crystal; symmetry; case; functional; remark; result; experiment
SiGe; R-3m; +0.75% biaxial strain in the (0001) plane; LDA; -; computed E_gap 0.29 eV; Si0.5Ge0.5 (alloy, amorphous): optical gap = 1.43 eV (film, hydrogenated a-Si,Ge:H, about 50 at.% Ge, magnetron sputtered, Tauc plot)
Ga6NP5; Pmm2, orthorhombic; -; GFN1-xTB (tight binding); -; "G_VRH 39.45 GPa; Hill-averaged Young's modulus 99.75 GPa; Voigt-Reuss-Hill Poisson ratio ν_VRH 0.264; HV (empirical estimate) 5.956 GPa; vL (polycrystal) 5.623 km s⁻¹; aggregate shear-wave velocity VS 3.182 km s⁻¹"; -
Cu2CdSiS3Se; Cm, monoclinic; -; AK13; -; computed E_gap 1.81 eV; -
VRuAs; F-43m, cubic; -; PET-MAD-S 1.6 (machine-learned potential); -; volume per atom 15.9 A^3/atom; -
SrAu5; P6/mmm, hexagonal; -; BEEF-vdW; -; volume per atom 22.7 A^3/atom; volume = 21.10 Å³/atom (diffraction)
Pb3As4; P-43m; -; PBEsol; -; "Voigt-Reuss-Hill Poisson ratio ν_VRH 0.294; vL (polycrystal) 2.457 km s⁻¹; aggregate shear-wave velocity VS 1.327 km s⁻¹; ΘD (elastic) 144.1 K"; -
Al5As4Sb; I-4m2; -; GFN1-xTB (tight binding); -; volume per atom 22.4 A^3/atom; -
ZrAgInAl; Pmmm, orthorhombic; cell parameters taken from ZrZnInAl; r²SCAN+SOC; -; "DOS near EF (about ±0.2 eV) 0.350 states/eV per atom; average band velocity magnitude at EF 6.197 10⁵ m/s"; -
PdNiSi; P4/nmm, tetragonal; -; HSE06; -; softest optical mode frequency at q = 0 (negative if unstable) 128.1 cm^-1; -
SrNiCu2; R3m, rhombohedral; -; HSE06; -; softest optical mode frequency at q = 0 (negative if unstable) 62.92 cm^-1; -
LiAl2NbO6; R3, rhombohedral; -; PBEsol; -; "hole eff. mass (directional harmonic avg.) 2.311 m_e; G_VRH 84.07 GPa; Hill-averaged Young's modulus 215.7 GPa; C11 317.1 GPa; C12 144.2 GPa"; -
Hg2Zn4TeSSe4; C2, monoclinic; shear strain of +2.4% between the [100] and [010] directions; r2SCAN; without LO-TO splitting; highest Γ-point phonon frequency 289 cm^-1; -
kesterite-type Cu2MnGeS4; -; -; PBEsol+DMFT; -; "maximum PM-phase persistent d-shell moment 4.735 μ_B; largest unscreened (instantaneous) d-shell local moment 4.764 μ_B"; -
ordered AlP0.4As0.6; I-4m2, tetragonal; -2% (110) biaxial strain; r2SCAN; -; "cell length a 3.958 Å; cell length c 27.39 Å; ρ 3.265 g/cm3; mean distance to the closest neighbouring atom 2.402 Å; smallest first-neighbour distance of aluminum 2.374 Å; longest Al bond length in the first coordination shell 2.430 Å"; -
Bi2Sb2S3Se3; R3m, rhombohedral; -; PET-OMAD-S+D3(BJ) (machine-learned potential); -; softest optical mode frequency at q = 0 (negative if unstable) 25.40 cm^-1; -
Mg3SnO; Pm-3m, cubic; -; MACE-MPA-0 (machine-learned potential); -; softest optical mode frequency at q = 0 (negative if unstable) 145.7 cm^-1; -